Computed values

GeSi2N4 [Pm, No. 6], (001)-plane biaxial strain: +3% by HSE06@PBE => computed energy gap 4.69 eV
ReSSe [P3m1], on the lattice of WSSe by PBE+D3(BJ) => electronic DOS in a window of about ±0.4 eV centered on the Fermi energy 0.787 states/eV per atom, spin polarization near the Fermi level 4.09 %, maximum site-projected spin moment 0.372 μB
YV2CoH6 [Amm2, No. 38] by DFT-LDA => net magnetic moment μ 0.08 μB/atom
Au2AlSn [P-6m2, No. 187], uniaxially strained by -0.75% along [0001] by revPBE => cell volume per atom 21.8 Å3/atom
NaCsGeF6 [F-43m, No. 216] by DFT (PBEsol) => heat of formation -2.72 eV atom⁻¹
Na2NiO6 [R-3, No. 148], in the unit cell of Na2PdO6 by DFT (PBE) => electronic DOS in a window of about ±0.2 eV centered on the Fermi energy 0.653 states/eV per atom, spin polarization near the Fermi level -63.71 %, maximum site-projected spin moment 0.855 μB
rock-salt GaAs by SevenNet-0 (machine-learned potential) => K0 70 GPa; vs experiment: GaAs (cubic, F-43m): bulk modulus 75 GPa
rock-salt LaAs [Fm-3m, No. 225], (001)-plane biaxial strain: -1% by MACE-MPA-0 (machine-learned potential) => cell volume per atom 29.3 Å3/atom; vs experiment: unstrained LaAs (Fm-3m): volume 28.72 Å³/atom (diffraction)
HgZnSSe [P3m1], +1.6% biaxial strain in the (0001) plane by DFT-LDA => cell volume per atom 23.6 Å3/atom
L12 LaPd3 [Pm-3m], -1% biaxial strain in the (001) plane by DFT (PBE) (remark: without LO-TO splitting) => maximum zone-center phonon frequency (no LO-TO splitting) 158 cm⁻¹
In2GaSe2S2 [P3m1, No. 156] by PBE+D3(BJ) => heat of formation -0.52 eV atom⁻¹
ZrGeSi2O8 [R3m, No. 160] by MACE-MPA-0 (machine-learned potential) (remark: without LO-TO splitting) => maximum zone-center phonon frequency (no LO-TO splitting) 1099 cm⁻¹
Sr3PbF8 [Cmmm], on the lattice of Ca3PbF8 by DFT (PBE) => nearest-neighbor distance averaged over all atoms 2.428 angstrom, mean Sr-site bond distance (CN = 8) 2.430 angstrom
LaPd2In [P63/mmc, No. 194] by r2SCAN meta-GGA => unit-cell parameter a 4.667 angstrom, c lattice constant 9.388 angstrom, volumetric mass density 8.751 g cm⁻³, nearest-neighbor distance averaged over all atoms 2.860 angstrom, shortest center-to-vertex distance in the Pd coordination polyhedron 2.790 angstrom, maximum first-shell bond length around palladium 3.246 angstrom; vs experiment: a = 4.644, c = 9.354 Å (293 K, diffraction)
cubic SrZrO3 [Pm-3m] by HSEsol => computed energy gap 4.82 eV
NiCuIn2 [P2/m, No. 10] by DFT (PBEsol) => heat of formation -0.14 eV atom⁻¹
MoVC2 [P-3m1, No. 164] by DFT (PBE) => heat of formation -0.15 eV atom⁻¹
B2 ScCd [Pm-3m] by DFT (PBE) => C44 57.13 GPa, Voigt-Reuss-Hill Poisson ratio ν_VRH 0.296, speed of sound (longitudinal, polycrystalline) 4.315 km/s, speed of sound (shear waves, polycrystal) 2.322 km/s, Debye temperature from elastic wave velocities 274.3 K
alpha-PtO2 [P63mc, No. 186], uniaxially strained by -3% along [1-100] by PBE+D3(BJ) => mean ε_trans 1.010 %
ordered In0.125Ga0.125Al0.75N [Pm, No. 6], uniaxially strained by -1.2% along [010] by DFT (PBEsol) => cell volume per atom 11.1 Å3/atom
ordered Cd0.5Hg0.5Se0.5Te0.5 [R3m, No. 160] by DFT-LDA => heat of formation -0.28 eV atom⁻¹
ZrTi5N6 [C2/m] by PET-OMat-S (machine-learned potential) => K0 259 GPa
Sc2CrSiN4 [P-6m2, No. 187] by PW91 => electronic DOS in a window of about ±0.2 eV centered on the Fermi energy 0.405 states/eV per atom, spin polarization near the Fermi level -14.21 %, maximum site-projected spin moment 2.818 μB
MoAg [Cmmm, No. 65] by PW91 (remark: doubtful: it relaxed to a cell whose proportions differ from the given one's by over 8%) => electronic DOS in a window of about ±0.2 eV centered on the Fermi energy 0.730 states/eV per atom, mean Fermi velocity ⟨vF⟩ 5.279 10⁵ m/s
Tm2Fe3Ge3 [Amm2, No. 38] by DFT (PBE) => unit-cell parameter a 5.173 angstrom, b-axis lattice constant 13.96 angstrom, c lattice constant 7.414 angstrom
Bi2WO6 [Cmce, No. 64], uniaxially strained by +2% along [001] by r2SCAN meta-GGA => E_strained − E_unstrained 3.598 meV/atom, uniaxial stress σ (positive in tension) 4.306 GPa
HgBe2SeTe2 [I-4m2] by DFT (PBE) => cell volume per atom 24.9 Å3/atom
Sr2SnHfO6 [Fm-3m, No. 225] by DFT (PBE) => cell volume per atom 14.0 Å3/atom
BaCr2Sb2S [P4/mmm, No. 123] by PET-OMat-S (machine-learned potential) => G_VRH 20.14 GPa, E_VRH 54.19 GPa, C11 107.7 GPa, C12 49.25 GPa, C13 35.70 GPa, C33 79.34 GPa
TaP [P-6m2, No. 187] by PET-OMAD-S (machine-learned potential) => cell volume per atom 15.5 Å3/atom
ordered Hf0.5Zr0.5N [P-3m1, No. 164], uniaxially strained by -1.5% along [11-20] by MACE-MPA-0 (machine-learned potential) => cell volume per atom 11.9 Å3/atom
La2YLuO6 [P3m1] by WC (remark: doubtful: it includes the strain energy of another functional's geometry) => heat of formation -3.47 eV atom⁻¹